| Compound | Space group | Case | Method | Result | measured |
|---|---|---|---|---|---|
| wolframite-type ScTaO4 | P2/c | -2% uniaxial strain along [010] | DFT-LDA | elastic strain energy 2.552 meV atom⁻¹; σ_uniaxial (tensile > 0) -3.283 GPa | - |
| AlNbO4 | P2/c | - | r2SCAN meta-GGA | lowest ω_opt(Γ) (< 0 if imaginary) 155.9 cm-1; ε_∞ (isotropic average) 4.634; isotropically averaged refractive index n(λ → ∞) 2.153 | - |
| Zn3Be2Se4Te | #44 | - | HSE06 hybrid DFT | calculated band-gap energy 2.46 eV | - |
| InNi3 | #139 | - | r²SCAN+rVV10 | formation enthalpy -0.03 eV atom⁻¹ | InNi3 (P63/mmc): formation enthalpy -47.1 kJ/mol (at 298 K) |